Simulation summary

formula, symmetry, system, expt., theory, V/N [Å³ per atom]
Cu3Te2Se, Cmcm, -, -, r2SCAN+rVV10, 23.2
Bi₂(CN₂)₃, #167, -, -, r2SCAN meta-GGA, 18.1
Ca₂HgN, #166, -, -, r2SCAN+rVV10, 21.7
AgBiS₂, #227, -, AgBiS2 (P-3m1): volume 22.79 Å³/atom (diffraction), r2SCAN+D4, 22.0
LaLuAl₂O₆, #26, -, -, r2SCAN meta-GGA, 10.5
Si(OH)F₃, #20, -, -, r2SCAN+rVV10, 8.6
Li₃TlBi₂, #164, -, -, r2SCAN meta-GGA, 22.6
PbGe₂, #141, -, -, r2SCAN meta-GGA, 28.8
Sb2O2(SO4), C2/c, -, -, r2SCAN+D4, 15.2
K₂TeI₆, #14, -, -, r2SCAN+rVV10, 41.1
Tl₂NiSe₂, #55, -, -, r2SCAN+rVV10, 23.9
fluorite-type CoH₂, -, -, -, r2SCAN meta-GGA, 5.6
MgZr₂C, #194, -, -, r2SCAN meta-GGA, 19.1
Ca₂ZnPN, #123, -, -, r2SCAN meta-GGA, 17.9
Cs₂Te₄O₉, #1, -, -, r2SCAN meta-GGA, 20.3
TaMoS, #129, -, -, r2SCAN meta-GGA, 17.2
KSbS2, C2/c, -, -, r2SCAN+rVV10, 28.6
Cs2TlCdBr2Cl4, P4/mmm, no spin, -, r2SCAN+rVV10, 32.9
Li₃AgTe₂, #115, -, -, r2SCAN+rVV10, 23.2
NaNbMoO₆, #146, -, -, r2SCAN meta-GGA, 12.8
K₃Li₂Au, #129, -, -, r2SCAN meta-GGA, 45.8
GeAsP, #36, -, -, r2SCAN+rVV10, 23.9
ZnIn₂SnN₄, #7, -, -, r2SCAN meta-GGA, 14.5
Ho2ZnTiO6, P21/c, -, -, r2SCAN meta-GGA, 11.2